Calculated properties

[vdW-DF3-opt2] ordered InP0.5Sb0.5 in P-4m2, #115, at p = 4.5 GPa: calculated Eg = 0.0 eV
[r2SCAN+D3(BJ)] SnGeBi4Te8 in Cm, #8: d_min(Bi–first shell) = 3.043 angstrom, maximum first-shell bond length around bismuth = 3.283 angstrom
[MACE-MPA-0 (machine-learned potential)] Cu2Pd5Cr in I4/mmm, #139 (remark: not the ground state): average volume per atom = 14 A^3/atom
[DFT-r2SCAN] LiGeP in P63mc (remark: doubtful): c-axis length = 10.10 angstrom
[DFT-r2SCAN] ordered V3Al0.5Ga0.5 in P-4m2, #115: magnetic moment = 0.4 μB/atom
[mBEEF] Co5Ti in F-43m, #216, biaxially strained by +2.25% in the (001) plane (remark: doubtful): magnetic moment = 1.2 μB/atom
[PET-OMAD-S+D3(BJ) (machine-learned potential)] zircon-type VScO4, biaxially strained by +3% in the (001) plane: average volume per atom = 12 A^3/atom; vs measured: unstrained VScO4 (I41/amd): volume = 11.72 Å³/atom (diffraction)
[DFT-PBEsol] Pt2NdSiGe in I4mm, #107, applied [001]–[100] shear of +2.4%: magnetic moment = 0.7 μB/atom